Computed values

Formula	Symmetry	System	Method	Remark	Result	lab value
antiperovskite Fe3AlC	-	-	MACE-MPA-0 (machine-learned potential)	-	bulk modulus B_0 215 GPa	-
RuNi2Si6	P-3m1	+0.8% biaxial strain in the (0001) plane	DFT-PBEsol	-	unit cell dimension a 3.883 Å; c 9.468 Å; D_calc 5.196 g cm⁻³; mean nearest-neighbour distance 2.351 Å; shortest Si–neighbor distance in the first coordination shell 2.315 Å; longest Si–neighbour distance in the first coordination sphere 2.839 Å	-
orthorhombic In4B4As3Sb5	No. 25	ε_[100] = +1.5%, uniaxial	DFT-PBEsol	-	DOS near E_F (about ±0.4 eV) 0.194 states/eV per atom; strain energy 0.682 meV atom⁻¹; stress along the uniaxial loading direction (positive for tension) 0.825 GPa	-
ordered GaSe0.5S0.5	-	2D sheet	DFT-r2SCAN	-	average in-plane Young's modulus Y_2D 82.79 N/m	-
monoclinic ordered PtSi0.25Ge0.75	No. 6	biaxially strained by +3% in the (001) plane, cell otherwise fixed	optB88-vdW	-	DOS near E_F (about ±0.2 eV) 0.300 states/eV per atom; strain energy 26.42 meV atom⁻¹; mean in-plane stress σ_∥ (positive = tensile) 7.667 GPa	-
trigonal ordered Mg0.5Zn0.5Se	No. 156	-	DFT-PBEsol	-	electron band mass 0.13 m_e	-
cubic zinc iron sulfide ZnFe2S4	No. 227	-	PET-OMat-S (machine-learned potential)	-	formation energy from the elements -0.46 eV atom⁻¹	-
orthorhombic perovskite BaTiO3	-	biaxially strained by -1.2% in the (001) plane	DFT-PBE	-	strain energy 4.117 meV atom⁻¹; mean in-plane stress σ_∥ (positive = tensile) -3.872 GPa	-
trigonal ZnSiN2	No. 156	ε_[1-100] = -1.6%, uniaxial	DFT-PBEsol	-	computed band gap E_g 0.71 eV	-
trigonal WSiC2	No. 156	-	DFT-PBE	-	DOS near E_F (about ±0.2 eV) 0.351 states/eV per atom	-
orthorhombic Mg3FeSi2O8	No. 26	ε_[010] = +2.25%, uniaxial	SCAN	-	net magnetic moment μ 0.29 μ_B/atom	-
tetragonal Mn6Mg2CN	No. 123	-	DFT-PBE	-	volume 11.5 Å^3/atom	-
monoclinic Li2CO3	No. 12	-	DFT-PBEsol	-	formation energy from the elements -1.88 eV atom⁻¹	Li2CO3 (C2/c): formation enthalpy -1215.9 kJ/mol (298 K)
Ti2GeSi3	C222	-0.75% uniaxial strain along [001]	DFT-r2SCAN	-	longest Ti–neighbour distance in the first coordination sphere 2.815 Å; ⟨ε_⊥⟩ 0.137 %	-
cubic strontium sulfide SrS	No. 225	at the lattice parameters of SrSe	DFT-PBE	-	average high-frequency dielectric constant 4.480; isotropically averaged refractive index n(λ → ∞) 2.116; birefringence (n_e − n_o) 0.000	unstrained SrS (Fm-3m): refractive index 2.107 (at 589 nm, tabulated sodium D-line value); unstrained SrS (rock-salt, Fm-3m): electronic permittivity 4.4
orthorhombic hafnium platinum silicide HfPtSi2	No. 31	biaxially strained by +3% in the (100) plane	DFT-PBE	-	unit cell dimension a 3.989 Å; lattice parameter b 5.943 Å; c 5.451 Å; D_calc 11.05 g cm⁻³; mean nearest-neighbour distance 2.544 Å; shortest Si–neighbor distance in the first coordination shell 2.461 Å	-
monoclinic potassium lanthanum vanadium oxide KLa2VO6	No. 12	-	PBE+U	-	volume 15.4 Å^3/atom	-
rhombohedral ordered Hf0.5Ti0.5O2	No. 166	pressurized to 10 GPa	DFT-PBEsol	-	volume 9.5 Å^3/atom	-
cubic NbN	-	pressurized to 1.5 GPa	DFT-r2SCAN	-	DOS near E_F (about ±0.2 eV) 0.498 states/eV per atom	-
monoclinic molybdenum niobium vanadium silicide MoNbVSi6	No. 3	-	SevenNet-l3i5 (machine-learned potential)	-	volume 13.7 Å^3/atom	-
BaCaRu2O6	I-42m	-	DFT-PBEsol	-	volume 12.0 Å^3/atom	-
trigonal ordered Ga0.5Al0.5P	No. 156	+2% strain along [1-100], no Poisson relaxation	GFN1-xTB (tight binding)	-	strain energy 3.300 meV atom⁻¹; stress along the uniaxial loading direction (positive for tension) 2.377 GPa	-
trigonal ordered Hg0.5Zn0.5S	No. 156	at the lattice parameters of HgZnSe2	Stillinger-Weber (force field)	without LO-TO splitting	top zone-centre optical mode 386 cm-1	-
rhombohedral Sn2CSi	No. 160	biaxially strained by +0.5% in the (0001) plane	PET-OMAD-S (machine-learned potential)	-	volume 21.0 Å^3/atom	-